First-principles data

rock-salt NaF (Fm-3m) / rev-vdW-DF2 / vL: 5.75 km s⁻¹ / transverse elastic wave velocity: 3.44 km s⁻¹ / ΘD: 485 K [lab value: longitudinal speed of sound 5.67 km/s (298 K), transverse speed of sound 3.323 km/s (NaCl structure, polycrystal, derived from elastic constants and density, VRH average), Debye temperature 492 K (from elastic constants at 4.2 K)]
rock-salt AgCl (Fm-3m) / revPBE / vL: 2.78 km s⁻¹ / transverse elastic wave velocity: 0.993 km s⁻¹ / ΘD: 117 K [lab value: longitudinal speed of sound 3.132 km/s (rock salt, 293 K, Hill average of single-crystal constants, ultrasonic pulse), transverse speed of sound 1.194 km/s (rock salt, 293 K, Hill average of single-crystal constants, ultrasonic pulse), Debye temperature 180 K (calorimetric, fit at T near theta/2)]
PdGa (No. 198) / optB88-vdW / vL: 4.41 km s⁻¹ / transverse elastic wave velocity: 2.22 km s⁻¹ / ΘD: 298 K
NdGaO3 (No. 62) / SCAN / vL: 6.40 km s⁻¹ / transverse elastic wave velocity: 3.45 km s⁻¹ / ΘD: 506 K [lab value: Debye temperature 514.2 K (77 K, from elastic constants, ultrasonic elastic constants)]
211 MAX phase V2AlC / r2SCAN+D3 / vL: 8.75 km s⁻¹ / transverse elastic wave velocity: 5.34 km s⁻¹ / ΘD: 774 K [lab value: longitudinal speed of sound 7.989 km/s (polycrystal, ultrasonic speeds of sound), transverse speed of sound 4.913 km/s (polycrystal, ultrasonic speeds of sound), Debye temperature 696 K (211 MAX phase, from elastic constants)]
Fe2As (No. 129) / PBE+D3 / vL: 5.06 km s⁻¹ / transverse elastic wave velocity: 2.13 km s⁻¹ / ΘD: 307 K [lab value: Debye temperature 296 K (polycrystal, calorimetric, low-temperature specific heat)]
perovskite SmCrO3 / revPBE+D3 / vL: 6.46 km s⁻¹ / transverse elastic wave velocity: 3.51 km s⁻¹ / ΘD: 518 K
AlB2-type TaB2 (No. 191) / BEEF-vdW / vL: 6.84 km s⁻¹ / transverse elastic wave velocity: 4.03 km s⁻¹ / ΘD: 632 K [lab value: Debye temperature 545 K]
EuZn2P2 (P-3m1) / PBE+D3 / vL: 4.71 km s⁻¹ / transverse elastic wave velocity: 2.72 km s⁻¹ / ΘD: 336 K
rock salt LiH / r2SCAN+rVV10 / vL: 10.8 km s⁻¹ / transverse elastic wave velocity: 7.39 km s⁻¹ / ΘD: 1195 K [lab value: longitudinal speed of sound 10.05 km/s (polycrystal, 298 K, 7Li isotope, ultrasound), transverse speed of sound 6.75 km/s (polycrystal, 298 K, 7Li isotope, ultrasound), Debye temperature 953 K (0 to 300 K, calorimetric, 7Li isotope, average over 0-300 K)]
L10 PtHg / PBE+D3 / vL: 3.44 km s⁻¹ / transverse elastic wave velocity: 1.49 km s⁻¹ / ΘD: 192 K [lab value: PtHg (tetragonal, P4/mmm): Debye temperature 206 K (199Hg Mössbauer recoil-free fraction)]
L12 ZrRh3 / OFR2 / vL: 6.01 km s⁻¹ / transverse elastic wave velocity: 3.34 km s⁻¹ / ΘD: 447 K [lab value: Debye temperature 436 K (calorimetric)]